DFT results

crystal  space group  case  measured  method  remark  result
Pd2BC2  I4/mmm, #139  -  -  LDA  -  formation energy 0.84 eV/atom
ScGaN2  R-3m, #166  biaxially strained by +1% in the (0001) plane  -  PBEsol  -  lattice constant a 3.136 Å; lattice constant c 14.68 Å; density 5.684 g/cm³; mean distance to the nearest neighbour 2.174 Å; shortest distance from Sc to its first shell of neighbours 2.209 Å; longest distance from Sc to its first shell of neighbours 2.209 Å
Hg3STe2  I-4m2  -  -  PBEsol  without LO-TO splitting  highest zone-center phonon 211 cm-1
WC-type niobium mononitride  P-6m2, #187  -  volume = 10.44 Å³/atom (diffraction)  PBEsol  -  volume 10.6 Å³/atom
W3Nb  Pm-3m  -  -  revPBE  -  density of states within about 0.2 eV of the Fermi level 1.491 states/eV per atom; mean Fermi velocity 3.388 10⁵ m/s
TaTiMo  I4mm  -  -  SevenNet-0 (machine-learned potential)  -  shear modulus (Hill average) 31.63 GPa; Young's modulus (Hill average) 89.96 GPa; elastic constant C11 248.2 GPa; elastic constant C12 162.3 GPa; elastic constant C13 168.1 GPa; elastic constant C33 237.4 GPa
β-cristobalite SiO2  I-42d  +2% biaxial strain in the (001) plane, other dimensions held  unstrained SiO2 (phase not stated): band gap = 9.1 eV (298 K)  HSE06@PBE  -  calculated band gap 7.48 eV
PbAs2O6  P-31m, #162  -  -  PBEsol  -  shear modulus (Hill average) 58.63 GPa; Young's modulus (Hill average) 152.0 GPa; elastic constant C11 272.0 GPa; elastic constant C12 113.2 GPa; elastic constant C13 67.26 GPa; elastic constant C33 149.2 GPa
ZrOs  Pm-3m, #221  -  -  r²SCAN  -  electron-phonon coupling constant λ 0.112; electrons' mean free path at 300 K 57.24 nm
face-centered cubic palladium  -  -  volume = 14.75 Å³/atom (diffraction)  r²SCAN  -  volume 14.9 Å³/atom
YMgGe  P6_3/mmc, #194  -  -  PBE  -  formation energy -0.54 eV/atom
B2 MgAg  -  at p = 2.5 GPa  -  PBEsol  without LO-TO splitting  highest zone-center phonon 222 cm-1
CdZnS2  R3m  -  -  PBEsol  without LO-TO splitting  highest zone-center phonon 326 cm-1
KNbO2  P63/mmc  -  -  PBEsol  -  lowest optical phonon at the zone centre (negative if imaginary) 71.40 cm⁻¹; mean electronic relative permittivity 8.383; mean linear thermal expansion coefficient at 300 K 8.946 10⁻⁶/K; thermal expansion coefficient across the c axis at 300 K 7.038 10⁻⁶/K; thermal expansion coefficient along the c axis at 300 K 12.76 10⁻⁶/K; mean Grüneisen parameter at 300 K 1.550
tantalum phosphide  I4_1md, #109  at p = 8 GPa  TaP (I41md) at ambient pressure: a = 3.318, c = 11.339 Å (295 K, powder X-ray diffraction); TaP (NbAs type, I41md) at ambient pressure: density = 10.9 g/cm³  PBEsol  -  lattice constant a 3.278 Å; lattice constant c 11.13 Å; density 11.77 g/cm³; mean distance to the nearest neighbour 2.484 Å; shortest distance from Ta to its first shell of neighbours 2.484 Å; longest distance from Ta to its first shell of neighbours 2.493 Å
Zr3InN4  Pm-3m, #221  -  -  PBE  -  volume 12.6 Å³/atom
LaAlGe  I41md  -  volume = 23.23 Å³/atom (diffraction)  PET-OMat-S (machine-learned potential)  -  volume 23.7 Å³/atom
B2 PdCu  Pm-3m, #221  biaxially strained by +1.5% in the (110) plane  -  PET-OMAD-S (machine-learned potential)  -  energy relative to the unstrained cell 5.082 meV/atom; mean in-plane stress, positive in tension 4.022 GPa
IrCu  P-6m2, #187  -  -  PBEsol  -  formation energy 0.15 eV/atom
cubic rubidium telluride  -  -  a = 8.49 Å (powder); Rb2Te (phase not stated): density = 3.62 g/cm³ (pycnometric)  r²SCAN  -  density 3.164 g/cm³; mean distance to the nearest neighbour 3.706 Å; lattice constant a 8.558 Å; mean distance from the Te site to its 8 nearest neighbours 3.706 Å
NiMo  Pm-3m, #221  same cell size and shape as WMo  -  r²SCAN  -  magnetic moment 0.63 μB/atom
fluorite-type nickel disilicide  -  at p = 4 GPa  -  PBEsol  -  lowest optical phonon at the zone centre (negative if imaginary) 325.2 cm⁻¹; electron-phonon coupling constant λ 0.261; electrons' mean free path at 300 K 13.96 nm
AgScO2  P63/mmc  -  -  optB88-vdW  -  electron effective mass 0.60 m_e
antifluorite sodium selenide  -  biaxially strained by +1% in the (111) plane  -  r²SCAN  -  energy relative to the unstrained cell 0.288 meV/atom; mean in-plane stress, positive in tension 0.404 GPa